Computed values

Experiment gives PtGe (Pnma) a volume of 16.08 Å³/atom (diffraction). Calculations on MnP-type platinum monogermanide (Pnma, No. 62) with DFT-r2SCAN yield an atomic volume of 16.4 Å³ per atom.
Measurements on BiVO4 (C2/c) find a bulk modulus of 150 GPa. Calculations on bismuth vanadate (C2, No. 5) with DFT-r2SCAN yield a K0 of 23 GPa.
With DFT-HSE06, we obtain for Mo2Ge3Te (Cm, No. 8) an atomic volume of 17.7 Å³ per atom.
Calculations on Sc2ZnB6 (Cmmm, No. 65) with DFT-r2SCAN yield an atomic volume of 9.7 Å³ per atom.